First-principles data

PBEsol predicts that Ru2IrNiSi8 (space group P2/m) (-1% biaxial strain in the (001) plane) has an average volume per atom of 14.4 A^3/atom.

AM05 gives 2H-SiGe an average volume per atom of 21.7 A^3/atom.

PET-OMat-S (machine-learned potential) predicts that MnFeCo3Pt3 (space group Pmmm) has an average volume per atom of 12.7 A^3/atom.

Tersoff (force field) gives GeSi₁₃ (space group Cm, No. 8) (-1.5% (001) biaxial strain) an average volume per atom of 19.9 A^3/atom.

r2SCAN gives maricite-type sodium manganese orthophosphate (-1% (100) biaxial strain) (remark: not the ground state) an average volume per atom of 11.7 A^3/atom. When unstrained NaMnPO4 (Pnma) is measured, the volume is 11.46 Å³/atom (diffraction).

PBEsol gives Fe2NF2Cl (space group Pmmm) (remark: not the ground state) an average volume per atom of 11.7 A^3/atom.

PBE predicts that fluorite zirconium oxide (at 3 GPa) has an average volume per atom of 10.9 A^3/atom. Experimentally, ZrO2 (Fm-3m) at ambient pressure has a volume of 11.34 Å³/atom (diffraction).

MACE-MPA-0 (machine-learned potential) gives FeCr₂AuO₄ (space group C2/m, No. 12) an average volume per atom of 12.1 A^3/atom.

PBEsol gives GeSi₃ (space group Fmm2, No. 42) (uniaxially strained by -1.5% along [001]) an average volume per atom of 21.8 A^3/atom.

PBE+D3(BJ) gives 1T-hafnium(IV) sulfide (space group P3̄m1, No. 164) (-1.5% (0001) biaxial strain) an average volume per atom of 21.0 A^3/atom.

PBE+D3(BJ) gives Nb₃TaS₇Te (space group Cm, No. 8) an average volume per atom of 19.7 A^3/atom.

PBEsol gives ScZrRu3Ni3 (space group P-4m2) an average volume per atom of 13.7 A^3/atom.